Calculated properties

| Compound | Space group | experiment | Theory | Result |
|---|---|---|---|---|
| Y₂Ir₃PtSi₄ | P4̄m2 | - | r2SCAN | computed energy band gap 0.00 eV |
| La₂RhAu₃Sn₄ | P4̄m2 | - | r2SCAN | principal EFG component Vzz at the La site 3.52 ×10²¹ V/m²; La quadrupolar asymmetry parameter ηQ 0.72; magnitude of e²qQ/h at the La site 17.6 MHz; maximum lanthanum nuclear quadrupole resonance (NQR) frequency 3.56 MHz; principal EFG component Vzz at the Rh site -2.38 ×10²¹ V/m²; Rh quadrupolar asymmetry parameter ηQ 0.00 |
| C₁₀H₁₂CoN₂O₈S₂ | C2/c | - | r2SCAN+rVV10 | local magnetic moment on Co 2.58 Bohr magnetons |
| Hf₄Co | I4/m | - | r2SCAN | local magnetic moment on Co 1.49 Bohr magnetons |
| YAgAu₂ | Pmmn | - | r2SCAN | ε″ (interband, 0.5 eV) 75; ε″ (interband, 0.75 eV) 47; ε″ (interband, 1 eV) 40; ε″ (interband, 1.25 eV) 33; ε″ (interband, 1.5 eV) 22; ε″ (interband, 2 eV) 11 |
| KNaBr₂ | R3̄m | - | r2SCAN+rVV10 | average volume per atom 30.1 Å³/atom |
| Y₂Ni₄AlGe₃ | P4̄m2 | - | r2SCAN | average volume per atom 15.7 Å³/atom |
| Ba4Sm2Cu2O9 | P-4n2 | volume 16.50 Å³/atom (diffraction) | r2SCAN+U | average volume per atom 16.1 Å³/atom |
| RhPd₅In₆ | Cmmm | - | r2SCAN | volume-normalized absorption cross section of a small nanosphere in water (400–700 nm) 28 μm²/μm³; volume-normalized absorption cross section of a small nanosphere in water (700–1350 nm) 5.0 μm²/μm³ |
| YV₂Ru₂ | I4/mmm | - | r2SCAN | Y 4d PDOS per atom integrated over occupied states 2.0; mean energy of the filled yttrium 4d states measured from the Fermi level -2.19 eV; V 3d PDOS per atom integrated over occupied states 3.8; mean energy of the filled vanadium 3d states measured from the Fermi level -2.02 eV; Ru 4d PDOS per atom integrated over occupied states 7.4; mean energy of the filled ruthenium 4d states measured from the Fermi level -2.80 eV |
| YAg₃Sc₂S₆ | C2/m | - | r2SCAN shifted to the HSE06 gap | direct-transition absorption onset at α = 1 × 10⁴ cm⁻¹ 3.13 eV; computed absorption onset relative to the band gap 0.46 eV; direct-transition absorption onset at α = 10 × 10⁴ cm⁻¹ 3.30 eV; direct-transition absorption coefficient α(589 nm) 0.00 per μm; maximum theoretical PV efficiency for a 0.5-micrometer-thick absorber (direct absorption only) 3.3 % |
| TaNb₁₄Ru | P4/mmm | - | r2SCAN | plasma frequency 6.88 eV; rms Fermi velocity ⟨v_F²⟩^(1/2) 5.16 ×10⁵ m/s; ρ·λ 6.04 ×10⁻¹⁶ Ω m²; smallest principal plasma frequency 6.82 eV; maximum plasma frequency 6.90 eV; ρλ along the most favorable axis 6.00 ×10⁻¹⁶ Ω m² |
| Bi₅TiNbWO₁₅ | C2 | - | r2SCAN shifted to the HSE06 gap | static index of refraction (electronic only) 2.36; clamped-ion dielectric permittivity ε(∞) 5.57; index of refraction n for 589 nm light 2.45; long-wavelength refractive-index anisotropy 0.047; optical birefringence at 589 nm 0.056; Abbe number 22 |
| AgMn(IO₃)₄ | P1̄ | - | r2SCAN+rVV10 | electron effective mass mn* (density of states) 13 m_e; Nc at room temperature 1.1e+21 cm^-3; energy separation to the next conduction band of the same spin 0.00 eV; hole effective mass 49 m_e; DOS effective mass m*_DOS (holes) 13 m_e; NV (300 K) 1.2e+21 cm^-3 |
| Ca₉Bi₃N₂ | P3̄m1 | - | r2SCAN+rVV10 | plasma frequency 2.11 eV; rms Fermi velocity ⟨v_F²⟩^(1/2) 4.42 ×10⁵ m/s; ρ·λ 51.5 ×10⁻¹⁶ Ω m²; smallest principal plasma frequency 1.84 eV; maximum plasma frequency 2.23 eV; ρλ along the most favorable axis 46.3 ×10⁻¹⁶ Ω m² |
| Tl2CeScSe4 | P2/m | - | r2SCAN+rVV10 | magnetisation μ0M 0.051 T |